Crystal  Symmetry  Case  Method  Remark  Result  measured
vacancy-ordered double perovskite K2PtBr6  Fm-3m  +1.5% biaxial strain in the (001) plane  DFT-LDA  -  frequency of the lowest Γ-point optical mode (negative values denote imaginary frequencies) -38.32 cm^-1  -
SnOS  P213  -  DFT (PBE)  -  ΔEf -0.8 eV per atom  -
TiPt2NiSi4  Pm  -  DFT-LDA  -  near-Fermi-level density of states (DOS, window half-width ≈ 0.2 eV) 0.577 states/eV per atom  -
GeScSb3S7  P3m1  -  DFT-LDA  -  calculated E_gap 0.6 eV  -
CdHgZn3Te5  Cm  +3% uniaxial strain along [001]  GLLB-SC  -  average electron effective mass 0.07 m0  -
InB2N2P  Cm  -  DFT-LDA  -  frequency of the lowest Γ-point optical mode (negative values denote imaginary frequencies) -73.42 cm^-1  -
pre-perovskite PbTiO3  -  +2% biaxial strain in the (001) plane  DFT (PBEsol)  -  volume per atom 15 Å3/atom  unstrained PbTiO3 (I4/m): volume 14.65 Å³/atom (293 K, diffraction)
CuFeSe2  R-3m  started as R-3m  DFT-LDA  -  near-Fermi-level density of states (DOS, window half-width ≈ 0.2 eV) 0.654 states/eV per atom; ⟨vF⟩ 3.878 10⁵ m/s; spin polarization ratio near the Fermi energy -23.00 %; maximum local spin moment 2.824 μ_B  -
InAg2BiSb2  R3m  -  DFT (PBE)  -  density 7.912 g cm⁻³; ⟨dNN⟩ 2.957 Å; lattice parameter a 4.873 Å; unit-cell parameter c 23.98 Å; mean distance between the Ag site and its first-shell neighbors 2.986 Å  -
Ti4S7Se  R3m  on the lattice of Ge4S7Se  DFT (PBE)  -  bulk elastic modulus 39 GPa  -
Mg2Hg4S5Se  P3m1  -  DFT (PBE)  -  ΔEf -0.5 eV per atom  -
Lu2ScIn9  P-3m1  -2.4% biaxial strain in the (11-20) plane, other dimensions held  DFT (PBE)  doubtful  energy relative to the unstrained structure 12.43 meV atom⁻¹  -
Cd3ZnS3Se  Ima2  -  PET-OMat-S (machine-learned potential)  -  ΔEf -0.7 eV per atom  -
ordered Sn0.125Ge0.875  P3m1  -1.5% biaxial strain in the (0001) plane  GFN1-xTB (tight binding)  -  volume per atom 25 Å3/atom  -
ScSbSe2Te  R3m  -  HSE06 hybrid DFT  -  calculated E_gap 0.7 eV  -
PbSnSSe  C2  -  DFT (PBEsol)  -  ΔEf -0.5 eV per atom  -
Ga2AlP2As  P3m1  -  DFT (PBE)  -  elastic modulus C13 33.33 GPa; elastic modulus C33 153.0 GPa; elastic modulus C44 40.91 GPa; Poisson's ratio (Hill) 0.236; Vickers hardness HV from an empirical formula 7.005 GPa; longitudinal acoustic velocity (polycrystalline average) 5.903 km s⁻¹  -
Au2WS4  P222  -  HSE06@PBE  -  calculated E_gap 1.1 eV  -
Sn3Ge5S4Se4  -  sheet, +3% biaxial strain in its plane  HSE06 hybrid DFT  -  calculated E_gap 1.5 eV  -
Pd3P2S8  P-3m1  +3% uniaxial strain along [1-100], other dimensions held  PBE+D3(BJ)  -  average electron effective mass 1.05 m0  -
AgCuCl2  P-4m2  -  PBE+D3(BJ)  -  harmonic average of the effective mass of holes over crystal directions 2.721 m0  -
CuBiF4  R-3m  -  r2SCAN meta-GGA  -  lattice parameter a 4.052 Å; unit-cell parameter c 17.78 Å; density 6.868 g cm⁻³; ⟨dNN⟩ 2.295 Å  -
Ge13Si3  Cm  -1% uniaxial strain along [010]  HSE06@PBE  -  calculated minimum vertical band gap 0.737 eV  -
CdZnS2  P-3m1  -  HSE06 hybrid DFT  -  calculated E_gap 2.5 eV  -